First-principles data

PBE+D3 gives ZB gallium arsenide a calculated band gap of 0.33 eV. Experimentally, it has a band gap of 1.43 eV (zincblende).
r2SCAN meta-GGA predicts that cubic N4NbV3 (Pm-3m) has a calculated band gap of 0.00 eV.
WC gives antifluorite Rb2Se (Fm-3m) (-2.25% biaxial strain in the (001) plane) a mean electron effective mass of 0.31 electron masses.
PW91 gives KAlGe (P4/nmm) a volume of 26.3 Å³ per atom.
MACE-MPA-0 (machine-learned potential) gives tetragonal CNNbTi (P4/mmm) a formation energy of -1.04 eV per atom.
AM05 gives rutile tin dioxide (P42/mnm) ((001) plane strained biaxially by -0.75%) a hole mass (harmonic mean over directions) of 1.447 m_e, an energy relative to the unstrained cell of 1.169 meV/atom and a mean in-plane stress, positive in tension of -1.996 GPa.
DFT (PBEsol) predicts that tetragonal AgBr2Na (P4/mmm) has a density of 5.037 g/cm³, a mean distance to the nearest neighbour of 2.881 Å, a mean distance from Ag to its 6 nearest neighbours of 2.883 Å and a mean distance from Na to its 6 nearest neighbours of 2.883 Å.
DFT (PBEsol) gives cubic O3SSr4 (Pm-3m) (remark: doubtful: the cell and its end members may not have kept one structure) an energy of mixing from SrO and SrS in the Fm-3m structure of 214.9 meV/atom.
DFT (PBEsol) gives tetragonal HgMg2SSe2 (I-4m2) a bulk modulus of 52 GPa.
r2SCAN meta-GGA gives Mg3Sb2 (P-3m1) (+3% biaxial strain in the (0001) plane) a lattice constant a of 4.705 Å, a lattice constant c of 7.130 Å, a density of 3.844 g/cm³, a mean distance to the nearest neighbour of 2.934 Å, a shortest distance from Sb to its first shell of neighbours of 2.875 Å and a longest distance from Sb to its first shell of neighbours of 3.172 Å. Measurements on unstrained Mg3Sb2 (P-3m1) find a = 4.57, c = 7.22 Å. Measurements on unstrained Mg3Sb2 (hexagonal, P-3m1) find a density of 3.99 g/cm³ (298 K).
DFT (PBEsol) predicts that ringwoodite (magnesium orthosilicate) ((001) plane strained biaxially by +0.8%) has a density of 3.510 g/cm³, a mean distance to the nearest neighbour of 1.785 Å, a shortest distance from O to its first shell of neighbours of 1.677 Å, a longest distance from O to its first shell of neighbours of 1.677 Å and a strain normal to the (001) plane of -0.547 %. In the lab, unstrained Mg2SiO4 (γ (ringwoodite), Fd-3m) shows a density of 3.563 g/cm³ (298 K).
HSE06@PBE gives rhombohedral KLuS2 (potassium lutetium sulfide) (R-3m) a calculated band gap of 3.32 eV. Experimentally, KLuS2 (R-3m) has an optical gap of 4.03 eV (at room temperature, by photoluminescence excitation, on Eu-doped single-crystalline platelets).
DFT (PBEsol) gives CdZnS2 (R3m) a volume of 22.0 Å³ per atom.
DFT (PBEsol) gives rhombohedral Hf2Ni3S2 (R-3m) a lowest optical phonon at the zone centre (negative if imaginary) of -56.00 cm⁻¹.
HSE06 hybrid DFT predicts that α-aluminum fluoride (external pressure of 10 GPa) has a calculated smallest direct gap of 11.12 eV. In experiments on AlF3 (R-3c) at ambient pressure, the band gap is 11.0 eV (approximate value).
r2SCAN meta-GGA predicts that fluorite-type niobium dihydride (-1.2% uniaxial deformation along [001]) (remark: without LO-TO splitting) has a highest zone-center phonon frequency of 1302 cm⁻¹.
DFT (PBEsol) gives hcp Hf (P63/mmc) (-1% biaxial strain in the (0001) plane) a resistivity at 300 K of 30.1 μΩ cm. When unstrained Hf (P63/mmc) is measured, the resistivity is 33.7 μΩ cm (298 K).
PET-OMat-S (machine-learned potential) predicts that alpha-lithium aluminate (R-3m) (-3% uniaxial deformation along [0001]) has a lowest optical phonon at the zone centre (negative if imaginary) of 266.8 cm⁻¹, a mean lattice thermal conductivity at 300 K of 22.32 W/(m K), a lattice thermal conductivity across the c axis at 300 K of 27.82 W/(m K), a lattice thermal conductivity along the c axis at 300 K of 11.32 W/(m K) and a mean lattice thermal conductivity at 300 K with a single isotope of each element of 23.18 W/(m K). When unstrained LiAlO2 (P41212) is measured, the thermal conductivity is 13.5 W/(m K) (300 K, experimental value quoted from Ortiz et al.).
DFT (PBEsol) gives B2 BePd (Pm-3m) a density of 8.754 g/cm³, a mean distance to the nearest neighbour of 2.423 Å, a lattice constant a of 2.798 Å and a mean distance from the Be site to its 8 nearest neighbours of 2.423 Å. In experiments on BePd (Pm-3m), the density is 8.54 g/cm³ (X-ray density) and a = 2.819 Å (cubic).
DFT-LDA predicts that AlCu (P4/nmm) has a density of states within about 0.2 eV of the Fermi level of 0.219 states/eV per atom and a mean Fermi velocity of 9.786 10⁵ m/s.
rev-vdW-DF2 gives hexagonal BN (boron nitride) (P-6m2) ((0001) plane strained biaxially by -4.5%) an elastic constant C11 of 1174 GPa, an elastic constant C12 of 410.4 GPa, an elastic constant C13 of 28.63 GPa, an elastic constant C33 of 38.78 GPa and an elastic constant C44 of -24.71 GPa.
DFT-LDA gives rhombohedral NaO2Tl (R-3m) (external pressure of 1.5 GPa) a mean electron effective mass of 0.22 electron masses.
WC predicts that cubic Li (lithium) (Im-3m) ((001) plane strained biaxially by -4.5%) has a volume of 20.2 Å³ per atom. In the lab, unstrained Li (Im-3m) shows a volume of 21.61 Å³/atom (293 K, diffraction).
rev-vdW-DF2 gives hexagonal graphite (carbon) (external pressure of 2 GPa) an elastic constant C44 of 7.99 GPa and a Poisson's ratio (Hill average) of 0.212. Experimentally, C (graphite, P63/mmc) at ambient pressure has a C44 of 3.84 GPa (from TA phonon dispersion slope, inelastic neutron scattering) and a Poisson's ratio of 0.31 (polycrystal, 298 K, isotropic graphite, extrapolated to zero porosity).
HSE06@PBE predicts that cubic zinc telluride (external pressure of 0.5 GPa) has a calculated band gap of 2.25 eV. Measurements on ZnTe (cubic, F-43m) at ambient pressure find a band gap of 2.2 eV (298 K).
DFT (PBEsol) predicts that tetragonal CdMgSe2 (P-4m2) has a bulk modulus of 50 GPa.
DFT (PBEsol) predicts that TiSiC2 (P3m1) has an elastic constant C13 of 135.8 GPa, an elastic constant C33 of 191.9 GPa, an elastic constant C44 of 70.91 GPa, a Poisson's ratio (Hill average) of 0.311, a longitudinal speed of sound in a polycrystal of 8.867 km/s and a transverse speed of sound in a polycrystal of 4.646 km/s.
HSE06@PBE gives trigonal STeZn2 (P3m1) ((0001) plane strained biaxially by -2%) a calculated smallest direct gap of 1.021 eV.
PET-OMAD-S (machine-learned potential) predicts that tetragonal AsIn2P (P-4m2) has a volume of 26.8 Å³ per atom.
DFT (PBEsol) gives rhombohedral AlBNP (R3m) (remark: without LO-TO splitting) a highest zone-center phonon frequency of 859 cm⁻¹.
r2SCAN meta-GGA predicts that hexagonal N3Ta2V (P-6m2) has a density of states within about 0.2 eV of the Fermi level of 0.052 states/eV per atom.
MACE-MPA-0 (machine-learned potential) predicts that hexagonal GaTi2 (P63/mmc) ((0001) plane strained biaxially by -4.5%) has an energy relative to the unstrained cell of 76.31 meV/atom and a mean in-plane stress, positive in tension of -18.06 GPa.